DFT results

According to r2SCAN+rVV10, Ag1 Cs1 Pt3 Se4 (P6/mmm) has a volume per atom of 26.1 Å³/atom. At the r2SCAN+U level, La2 Ni2 O5 (C2/c) shows a volume per atom of 12.7 Å³/atom. According to r2SCAN+rVV10, Cd1 Ge1 Mg1 Te4 (I-4) has a volume per atom of 32.8 Å³/atom. According to r²SCAN, CsSrRu3RhAs4 (Pmm2) has a volume per atom of 22.3 Å³/atom. At the r²SCAN level, Cr3SnN (P-4m2) shows a volume per atom of 13.9 Å³/atom. According to r²SCAN, Hf8 N12 Sc1 Ti1 (P-1) has a volume per atom of 12.3 Å³/atom. According to r²SCAN, Ca23 Ce1 O48 Po1 W7 (P-1) has a volume per atom of 13.1 Å³/atom. According to r²SCAN, Br2 Ge2 S2 Zn1 (Pm) has a volume per atom of 26.9 Å³/atom. At the HSE06 level, Li2 Mg1 O2 (Pmma) shows a volume per atom of 10.1 Å³/atom. According to r2SCAN+U, nickel(II) chromite (NiCr<sub>2</sub>O<sub>4</sub>) (R-3m) has a volume per atom of 10.3 Å³/atom. In the lab, NiCr2O4 (I41/amd) shows a volume of 10.07 Å³/atom (diffraction). According to r²SCAN, Ba1 Nb1 O6 Sr1 Zr1 (R-3) has a volume per atom of 14.6 Å³/atom. According to r2SCAN+rVV10, GeNb2Te4 (P21/c) has a volume per atom of 26.6 Å³/atom.